According to r2SCAN meta-GGA, Rh2Au3Zn4 (space group P-3m1) has a G of 50.4 GPa, a Young modulus of 137 GPa, a ν of 0.36, a mass density of 13.2 g/cc, a bulk modulus of 159 GPa and an elastic anisotropy (universal index) of 1.5.
At the r2SCAN meta-GGA level, CaCoNiP2 (space group I-4m2) shows an elastic stiffness C11 of 260 GPa, an elastic stiffness C12 of 51.0 GPa, an elastic stiffness C13 of 67.5 GPa, an elastic stiffness C33 of 206 GPa, an elastic stiffness C44 of 108 GPa and an elastic stiffness C66 of 88.8 GPa.
At the r2SCAN meta-GGA level, LaRu2B2 (space group Fddd) (remark: metallic, and in good metals electrons carry most of the heat) shows an electronic part of the thermal conductivity at 300 K derived from the electrical resistivity via the W–F law of 13 W/m-K, a B/G of 3.03, a compressional wave velocity of 5.66 km/s, a transverse speed of sound of 2.71 km/s, a mean sound speed of 3.04 km/s, a characteristic Debye temperature Θ of 367 K and a glass limit of κ_lat of 1.0 W/m-K. In the lab, LaRu2B2 (LaRu2B2-type orthorhombic, F222) shows a Debye temperature of 343 K (ceramic, calorimetric, heat capacity).
According to r2SCAN+rVV10, thionyl chloride (SOCl2) (space group P21/c) has a valence-band separation Ev1 − Ev2 of 0.00 eV.
According to HSE06 hybrid DFT, Ni2PtS4 (space group Imma) has a maximum magnitude of the atomic-sphere moment μ(Ni) of 1.34 Bohr magnetons.
At the r2SCAN meta-GGA level, RhPd4Pt3 (space group Pmm2) shows a heat of formation of -0.01 eV per atom.
At the r2SCAN meta-GGA level, Sc2Ir12Si7 (space group P-6) shows a ⟨ε2^inter⟩ (800–2500 nm) of 32.
According to r2SCAN+rVV10, HgCdTe2 (space group Pnma) has a number of 5p electrons per tellurium atom in filled states of 4.9 and a band center ε_5p − E_VBM of occupied Te states of -2.14 eV.